Computed values

Within r2SCAN meta-GGA, δ2-MoN is found to have a D(E) averaged from about 0.2 eV below to about 0.2 eV above E_F of 0.456 states/eV per atom and a Fermi velocity averaged over the Fermi surface of 7.128 10⁵ m/s.
rhombohedral BaTiO3 (R3m) (at 12 GPa) was studied in rigid-ion Morse (force field) (remark: doubtful), where its volume per atom equals 12.0 A^3/atom. As measured, BaTiO3 (R3m) at ambient pressure has a volume of 12.84 Å³/atom (diffraction).
Within DFT (PBEsol), Ba3HfZrSnO9 (Amm2) (remark: doubtful: it includes the strain energy of another functional's geometry) is found to have a formation enthalpy of -3.08 eV/atom.
tetragonal PtCo4Fe5 (P4/mmm) was studied in DFT (PBEsol), where its D(E) averaged from about 0.2 eV below to about 0.2 eV above E_F equals 0.755 states/eV per atom, its spin polarization near E_F equals -57.04 % and its maximum site-projected spin moment equals 2.805 Bohr magnetons.